DFT results

Ba1 Hf2 O6 Sr1 in Fm3̄m by LDA (VWN) -> computed band-gap energy 3.6 eV
lautite (CuAsS) by PBE+U+D3 (remark: doubtful: so small a gap may close between the k-points) -> computed band-gap energy 0.1 eV
Cd4 S1 Se2 Te1 in Pm, -2% biaxial strain in the (001) plane by HSE06@PBE -> computed band-gap energy 1.0 eV
In3ScN4 in P-43m by GW (G0W0 from PBEsol) -> computed band-gap energy 1.6 eV
CsSrBr3 in P1 by GW (G0W0 from PBE) -> computed band-gap energy 6.2 eV
Al2 Nb1 Ni1 in Fm3̄m by DFT-PBE -> computed band-gap energy 0.0 eV
C3 Ge1 O8 in C2, on the lattice of SiC3O8 by BLYP -> computed band-gap energy 4.5 eV
Br1 Cl5 Rb1 Tl5 in Pmmm, -2.4% biaxial strain in the (001) plane by B3LYP -> computed band-gap energy 3.7 eV
3R-molybdenum disulphide by PBE0@PBE -> computed band-gap energy 1.9 eV
1T-hafnium diselenide by HSE06@PBE -> computed band-gap energy 1.0 eV; vs experimental value: band gap 1.22 eV (CdI2-type layered hexagonal, single crystal, 300 K, optical absorption)
Ni1 Pt1 Si2 in P4mm by DFT-PBEsol -> computed band-gap energy 0.0 eV
GeSe (germanium selenide), nanosheet, +1% biaxial strain in its plane by PBE+D3 -> computed band-gap energy 2.3 eV
Hf1 N5 Ti3 V1 in R3m by DFT-PBE -> computed band-gap energy 0.0 eV
Al1 Ga2 P3 in I4̄m2 by PBE0@PBE -> computed band-gap energy 3.0 eV
WReS4, sheet by DFT (LDA) -> computed band-gap energy 0.0 eV
gamma-Si3N4 in Fd-3m, +1.5% biaxial strain in the (001) plane, other dimensions held by HSE06@PBE -> computed band-gap energy 4.5 eV; vs experimental value: unstrained Si3N4 (Fd-3m): band gap 4.85 eV (powder, soft X-ray emission and absorption)